DFT results

HSE06 predicts that monoclinic AlInLi2S2Se2 [C2] has a volume per atom of 22.9 A^3/atom.
LDA gives 3R-MoSe2 [R3m] (+1.5% [1-100] uniaxial strain, lateral dimensions fixed) (remark: without LO-TO splitting) a highest Γ-point phonon frequency of 345 cm^-1. Experiment gives MoSe2 (bilayer, P63/mmc) a highest zone-centre phonon of 354 cm⁻¹ (few layers, 2 layers, 4 K, near-resonant Raman).
LDA predicts that Al2NP [P3m1] has a heat of formation of -0.85 eV per atom.
r²SCAN gives rhombohedral Al5PBi2Sb2 [R3m] a volume per atom of 28.6 A^3/atom.
HSE06 gives tetragonal LiAgSrSi2 [I-4m2] (fixed SrAgCuSi2 cell) a computed band gap of 0.00 eV.
SG4 gives CdHg2ZnTe4 [I-4] a heat of formation of -0.23 eV per atom.
WC gives cubic TiZn6O8 [Fm-3m] (-1.5% [111] uniaxial strain) a strain energy per atom of 1.220 meV atom⁻¹ and a uniaxial stress (tension positive) of -2.607 GPa.
HSE06 predicts that orthorhombic Zr3P2O3 [Cmcm] (remark: doubtful: it includes the strain energy of another functional's geometry) has a heat of formation of -2.20 eV per atom.
r²SCAN gives rhombohedral ZnCo4Ti3 [R-3m] a frequency of the lowest Γ-point optical mode (negative values denote imaginary frequencies) of 150.2 cm^-1.
HSE06 predicts that NaCl-type ZnSe (+2% (001) biaxial strain) has a frequency of the lowest Γ-point optical mode (negative values denote imaginary frequencies) of -74.45 cm^-1.
MS1 gives hexagonal AuRb [P-6m2] a computed band gap of 2.20 eV.
r2SCAN+SOC gives rhombohedral Ga7P4N3 [R3m] (remark: doubtful: it includes the strain energy of another functional's geometry) a heat of formation of -0.30 eV per atom.
MGGAC predicts that Mg2ThS4 [Cmmm] has a computed direct band gap of 3.349 eV.
r²SCAN gives hexagonal NiSr [P63/mmc] a heat of formation of 0.08 eV per atom.
HSE06 predicts that Nb2CuCS2 [P3m1] (at 10 GPa) has a density of states within about 0.2 eV of the Fermi energy of 0.182 states/eV per atom.
PBEsol gives T′-CuLa2O4 a density of states within about 0.2 eV of the Fermi energy of 0.126 states/eV per atom.